{"compound": "CaSiCl", "space_group": "R-3m", "method": "r²SCAN+rVV10", "volume [Å³/atom]": 24}
{"compound": "barium aluminate", "space_group": "Pnma", "method": "r2SCAN meta-GGA", "volume [Å³/atom]": 12, "observed": "BaAl2O4 (P6322): volume 14.82 Å³/atom (diffraction)"}
{"compound": "MgTi2", "space_group": "Cmcm", "method": "r2SCAN meta-GGA", "volume [Å³/atom]": 19}
{"compound": "LaMn2GeP", "space_group": "I4mm", "method": "r2SCAN meta-GGA", "volume [Å³/atom]": 19}
{"compound": "Hf4BC2", "space_group": "Cmcm", "method": "r2SCAN meta-GGA", "volume [Å³/atom]": 14}
{"compound": "rubidium nickel phosphide (RbNiP)", "space_group": "P4/nmm", "method": "r²SCAN+rVV10", "volume [Å³/atom]": 28}
{"compound": "potassium lithium zinc fluoride (K3Li2ZnF8)", "space_group": "C2/m", "method": "r2SCAN meta-GGA", "volume [Å³/atom]": 14}
{"compound": "PrPS4", "space_group": "I41/acd", "method": "r2SCAN meta-GGA", "volume [Å³/atom]": 25, "observed": "volume 24.02 Å³/atom (diffraction)"}
{"compound": "intermetallic NbPd4In", "space_group": "C2/m", "method": "r2SCAN meta-GGA", "volume [Å³/atom]": 16}
{"compound": "lithium americium oxide (LiAmO2)", "space_group": "Pnma", "method": "r2SCAN meta-GGA", "volume [Å³/atom]": 14}
{"compound": "La5Co2", "space_group": "C2/c", "method": "r2SCAN meta-GGA", "volume [Å³/atom]": 29}
{"compound": "cesium palladium chloride (Cs3PdCl7)", "space_group": "P4/mbm", "method": "r²SCAN+rVV10", "volume [Å³/atom]": 31}
{"compound": "intermetallic Ca2Au4In3", "space_group": "Cmce", "method": "r2SCAN meta-GGA", "volume [Å³/atom]": 23}
{"compound": "Y2AgGe", "space_group": "P21/m", "method": "r2SCAN meta-GGA", "volume [Å³/atom]": 24}
{"compound": "C28H26N4NiS4", "space_group": "P-1", "method": "r²SCAN+rVV10", "volume [Å³/atom]": 10}
{"compound": "cesium cerium copper sulfide (Cs2Ce4Cu4S9)", "space_group": "C2/m", "method": "r2SCAN meta-GGA", "volume [Å³/atom]": 25}
{"compound": "intermetallic LaRhIr2", "space_group": "R-3m", "method": "r2SCAN meta-GGA", "volume [Å³/atom]": 18}
{"compound": "Ti4OTe9I4", "space_group": "C2/c", "method": "r²SCAN+rVV10", "volume [Å³/atom]": 31}
{"compound": "Tl3Cu2O4", "space_group": "C2/c", "method": "r²SCAN+U", "volume [Å³/atom]": 17}
{"compound": "calcium yttrium selenide (CaYSe2)", "space_group": "R-3m", "method": "r²SCAN+rVV10", "volume [Å³/atom]": 24}
{"compound": "barium gallium silicide (Ba2Ga3Si)", "space_group": "P-6m2", "method": "r2SCAN meta-GGA", "volume [Å³/atom]": 28}
{"compound": "Ir2Te2BrCl", "space_group": "Pmm2", "method": "r²SCAN+rVV10", "volume [Å³/atom]": 24}
{"compound": "bismuth cadmium bromide (BiCdBr)", "space_group": "Cm", "method": "r²SCAN+rVV10", "volume [Å³/atom]": 33}
{"compound": "barium lanthanum niobium oxide (Ba3LaNb2O9)", "space_group": "P-3m1", "method": "r2SCAN meta-GGA", "volume [Å³/atom]": 16}